formula	space group	system	functional	calculated bandgap [eV]	measured
Ge1 Ru5 Si4	P4/mmm, No. 123	-	HISS	0.00	-
Ag2 S1 Sn1 Te3 Zn1	Cm, No. 8	-	HISS	0.86	-
Cd2 Hg2 Mg1 Se5	I-4m2, No. 119	-	r²SCAN	0.51	-
w-BN	-	+0.5% biaxial strain in the (11-20) plane	r²SCAN+D3(BJ)	5.69	unstrained BN (hexagonal layered, P63/mmc): band gap 6.08 eV (two-photon excitation spectroscopy)
Al1 As5 In4	R3m, No. 160	on the lattice of In4AlP5	HISS	1.81	-
NbMo3S4Se2Te2	P3m1	-	HSE06+D3(BJ)	0.00	-
Al1 As4 In4 P1	Imm2, No. 44	+3% uniaxial strain along [100]	HSEsol	0.88	-
As1 Nb8 P7	Cmm2, No. 35	at 6 GPa	rev-vdW-DF2	0.00	-
As1 Cl1 Se1	P63mc, No. 186	-	GAM	1.20	-
As1 Ba4 Br1 Cl1 Rh1	P2/m, No. 10	-	GW (G₀W₀@r²SCAN)	1.58	-
O6 P2 Ra1	P-31m, No. 162	-	HSE06	5.94	-
orthorhombic SiS2	Ibam, No. 72	-	DD-r²SCANH	4.82	-
Mg2Ni3As	R-3m	-	HSE06	0.00	-
Al1 Mo1 Ni1 W1	F-43m, No. 216	on the lattice of TaMoNiAl	HSE06	0.00	-
SrNiAgZn	R3m	-	HSE06	0.00	-
Al1 Au1 S2	P2/c, No. 13	-	HSE06	1.32	-